Task: estimate the HSE06+D3 result for nitrogen(III) oxide (N<sub>2</sub>O<sub>3</sub>) (#19).
Answer: average volume per atom 15 Å3/atom
In experiments on it, the volume is 14.18 Å³/atom (diffraction).

Task: estimate the r²SCAN result for Ca2Al3C4 (R-3m).
Answer: average volume per atom 13 Å3/atom

Task: estimate the r2SCAN+D4 result for yttrium hypocarbide electride.
Answer: average volume per atom 23 Å3/atom
Experimentally, Y2C (R-3m) has a volume of 22.71 Å³/atom (diffraction).

Task: estimate the r2SCAN+rVV10 result for Ga<sub>2</sub>MgAs<sub>2</sub>Te<sub>2</sub>S<sub>2</sub> (#164).
Answer: average volume per atom 25 Å3/atom

Task: estimate the r²SCAN result for 3C-aluminium nitride.
Answer: average volume per atom 10 Å3/atom
Experiment gives AlN (P63mc) a volume of 10.43 Å³/atom (diffraction).

Q: What does r²SCAN give for HfZrO4 (Cmmm)?
A: The average volume per atom is 13 Å3/atom.

Task: estimate the r²SCAN result for TaHfCu<sub>6</sub>Te<sub>7</sub>I (#160).
Answer: average volume per atom 27 Å3/atom

Task: estimate the r2SCAN+U result for β-platinic oxide.
Answer: average volume per atom 11 Å3/atom

Task: estimate the r2SCANh result for NbSb<sub>3</sub>O<sub>7</sub> (#2).
Answer: average volume per atom 15 Å3/atom

Task: estimate the r²SCAN result for Mg<sub>7</sub>Na<sub>2</sub>K<sub>5</sub>H<sub>8</sub>F<sub>13</sub> (#115).
Answer: average volume per atom 12 Å3/atom

Task: estimate the r²SCAN result for Sc3TiN4 (Pm-3m).
Answer: average volume per atom 11 Å3/atom

Task: estimate the r²SCAN result for MnFeB6 (P-6m2).
Answer: average volume per atom 7 Å3/atom

Task: estimate the r²SCAN result for W<sub>2</sub>BaCs<sub>2</sub>O<sub>8</sub> (#15).
Answer: average volume per atom 20 Å3/atom

Q: What does HSE06+D3 give for bismuth monophosphide (BiP) (#62)?
A: The average volume per atom is 23 Å3/atom.

Q: What does HSE06 give for GaInZn<sub>2</sub>Li<sub>2</sub>P<sub>4</sub> (#25)?
A: The average volume per atom is 19 Å3/atom.

Q: What does r²SCAN give for WTa<sub>2</sub>ZrTl<sub>2</sub>O<sub>11</sub> (#2)?
A: The average volume per atom is 13 Å3/atom.